r2SCAN run on Pt₄GeSi₃ (space group Cmc2₁), biaxially strained by +0.5% in the (001) plane finished: V/N = 16 Å³/atom
rVV10 run on MoPtSe₄ (space group P2/m) finished: formation energy = -0.2 eV atom⁻¹
rVV10 run on Ca₂BiNbO₆ (space group Pmm2) (remark: without LO-TO splitting) finished: maximum zone-center phonon frequency (no LO-TO splitting) = 756 1/cm
PBE+U run on Na2MnAlF7 (space group Imma) finished: unit-cell parameter a = 7.317 Å, b = 10.48 Å, unit-cell edge length c = 7.558 Å
GFN1-xTB (tight binding) run on ZrTi₃N₄ (space group R-3m), biaxially strained by -1.6% in the (0001) plane finished: V/N = 9 Å³/atom
r2SCAN run on wurtzite HgTe (space group P63mc) (remark: without LO-TO splitting) finished: maximum zone-center phonon frequency (no LO-TO splitting) = 134 1/cm; vs measured: HgTe (zinc blende, F-43m): highest zone-centre phonon 116 cm⁻¹ (film, 1.5 K, resonant Raman scattering)
LDA run on MnFePtPd (space group Cmmm) finished: magnetic moment per atom = 1.8 μB/atom
PBEsol+SOC run on Ta6WGe7 (space group C2/m) finished: electronic DOS in a window of about ±0.4 eV centered on the Fermi energy = 0.559 states/eV per atom